SevenNet-l3i5 (machine-learned potential) run on Al4RhTi (Cmmm) finished: bulk elastic modulus = 95 GPa
r2SCAN run on wakefieldite (yttrium vanadate) finished: unit-cell edge length a = 7.130 angstrom, unit cell dimension c = 6.296 angstrom, crystal density = 4.229 g/cm^3, avg. NN distance rNN = 1.810 angstrom; vs experiment: a = 7.116, c = 6.287 Å (powder XRD), density 4.22 g/cm³ (298 K)
PBEsol run on Co6ZnGaSn4 (P6/mmm), on the lattice of Co6ZnGaGe4 (remark: without LO-TO splitting) finished: maximum zone-center phonon frequency (no LO-TO splitting) = 444 cm⁻¹
HISS run on SrCaCuGa (Amm2) finished: calculated band gap = 0.0 eV
HSE06 run on Cu3Y2Zn (R-3m), on the lattice of Y2Ir3Zn finished: near-Fermi-level density of states (DOS, window half-width ≈ 0.2 eV) = 0.482 states/eV per atom
PBEsol run on CoFe2 (Cmmm) finished: V/N = 11 Å^3/atom
WC run on AgCsTe (P6_3/mmc) (remark: without LO-TO splitting) finished: maximum zone-center phonon frequency (no LO-TO splitting) = 140 cm⁻¹
PBEsol run on Ca4La4IrRu (I4/mmm), +0.5% biaxial strain in the (001) plane finished: lowest zone-center optical phonon frequency (negative if imaginary) = -36.09 cm⁻¹
PBEsol run on inverse Heusler AlFeMn2, on the lattice of Mn2FeGa (remark: doubtful; without LO-TO splitting) finished: maximum zone-center phonon frequency (no LO-TO splitting) = 378 cm⁻¹
r2SCAN+D3(BJ) run on Mg2Al2S3Te2 (P-3m1), -2.4% biaxial strain in the (0001) plane, other dimensions held (remark: without LO-TO splitting) finished: maximum zone-center phonon frequency (no LO-TO splitting) = 588 cm⁻¹
PBEsol run on MnSiZn (I4/mmm) finished: ΔEf = -0.1 eV/atom
BEEF-vdW run on ClSbSe (Cmc2_1) finished: V/N = 31 Å^3/atom